Calculated properties

[r2SCAN+U] ZnMn3O(PO4)3 [P21/m]: calculated minimum vertical gap between the valence and conduction bands = 1.13 eV
[HSE06] KTlCuCl3 [Cmcm]: calculated minimum vertical gap between the valence and conduction bands = 3.17 eV, bandgap calculated with spin–orbit coupling (SOC) = 3.01 eV, calculated SOC-corrected minimum direct gap = 3.03 eV
[HSE06] Na6(AsF6)F6 [P-1]: calculated minimum vertical gap between the valence and conduction bands = 2.46 eV
[r2SCAN+rVV10] TlY2CuSe4 [Cmcm]: calculated minimum vertical gap between the valence and conduction bands = 1.27 eV, bandgap calculated with spin–orbit coupling (SOC) = 0.96 eV
[HSE06] C12H21F2NO3S [P21]: calculated minimum vertical gap between the valence and conduction bands = 5.67 eV, bandgap calculated with spin–orbit coupling (SOC) = 5.67 eV
[HSE06] S4I2O15 [P1]: calculated minimum vertical gap between the valence and conduction bands = 3.87 eV, bandgap calculated with spin–orbit coupling (SOC) = 3.75 eV, calculated SOC-corrected minimum direct gap = 3.89 eV
[HSE06] LiNi2AtO6 [R3]: calculated minimum vertical gap between the valence and conduction bands = 1.74 eV, bandgap calculated with spin–orbit coupling (SOC) = 1.69 eV
[HSE06] Ba4Te3Se [Cmmm]: calculated minimum vertical gap between the valence and conduction bands = 2.33 eV, bandgap calculated with spin–orbit coupling (SOC) = 2.06 eV, calculated SOC-corrected minimum direct gap = 2.06 eV
[HSE06] FrNdZnSe3 [Cmcm] (remark: 4f levels left out): calculated minimum vertical gap between the valence and conduction bands = 2.86 eV, bandgap calculated with spin–orbit coupling (SOC) = 2.74 eV, calculated SOC-corrected minimum direct gap = 2.74 eV
[HSE06] LiNbO3 [Pnma]: calculated minimum vertical gap between the valence and conduction bands = 3.98 eV, bandgap calculated with spin–orbit coupling (SOC) = 3.91 eV [lab value: LiNbO3 (R3c): smallest direct gap 4.0 eV (single crystal, 298 K, direct transition), optical gap 3.7 eV (298 K)]
[HSE06] RbCdCl3 [Pnma]: calculated minimum vertical gap between the valence and conduction bands = 5.24 eV, bandgap calculated with spin–orbit coupling (SOC) = 5.11 eV
[GW (G0W0 from r2SCAN)] In2AlN3 [Cmc21]: calculated minimum vertical gap between the valence and conduction bands = 2.20 eV, quasiparticle residue at the top of the valence band = 0.76, quasiparticle residue at the bottom of the conduction band = 0.80, bandgap calculated with spin–orbit coupling (SOC) = 2.20 eV, calculated SOC-corrected minimum direct gap = 2.20 eV
[HSE06] Ba5Cd2As4O2 [C2/m]: calculated minimum vertical gap between the valence and conduction bands = 0.82 eV, bandgap calculated with spin–orbit coupling (SOC) = 0.76 eV
[HSE06] BiVO4 [Cmcm]: calculated minimum vertical gap between the valence and conduction bands = 3.39 eV, bandgap calculated with spin–orbit coupling (SOC) = 2.89 eV, calculated SOC-corrected minimum direct gap = 2.93 eV
[HSE06] GaPO4 [P21]: calculated minimum vertical gap between the valence and conduction bands = 6.68 eV, bandgap calculated with spin–orbit coupling (SOC) = 6.66 eV [lab value: GaPO4 (P3121): band gap 7.1 eV]
[HSE06] Ag2ICl [I-42d]: calculated minimum vertical gap between the valence and conduction bands = 2.53 eV, bandgap calculated with spin–orbit coupling (SOC) = 2.38 eV, calculated SOC-corrected minimum direct gap = 2.38 eV
[HSE06] BaGe2 [Pnma]: calculated minimum vertical gap between the valence and conduction bands = 1.11 eV, bandgap calculated with spin–orbit coupling (SOC) = 0.99 eV [lab value: band gap 1.0 eV (orthorhombic)]
[r2SCAN+rVV10] Cs2NaAlAs2 [Ibam]: calculated minimum vertical gap between the valence and conduction bands = 1.96 eV
[HSE06] NaLiGa2Cl8 [I-4m2]: calculated minimum vertical gap between the valence and conduction bands = 5.71 eV, bandgap calculated with spin–orbit coupling (SOC) = 5.67 eV
[HSE06] K3PdH5 [P4/mbm]: calculated minimum vertical gap between the valence and conduction bands = 4.14 eV, bandgap calculated with spin–orbit coupling (SOC) = 4.13 eV
[HSE06] Na2PbHgCl6 [R3]: calculated minimum vertical gap between the valence and conduction bands = 3.81 eV, bandgap calculated with spin–orbit coupling (SOC) = 3.30 eV, calculated SOC-corrected minimum direct gap = 3.67 eV
[HSE06] C7H5LaO7S [P-1]: calculated minimum vertical gap between the valence and conduction bands = 4.25 eV, bandgap calculated with spin–orbit coupling (SOC) = 4.26 eV
[HSE06] C10H16N2O3S4 [C2/c]: calculated minimum vertical gap between the valence and conduction bands = 3.79 eV, bandgap calculated with spin–orbit coupling (SOC) = 3.79 eV
[r2SCAN+U] Be3Mn4Ge3O12S [P-43n]: calculated minimum vertical gap between the valence and conduction bands = 3.22 eV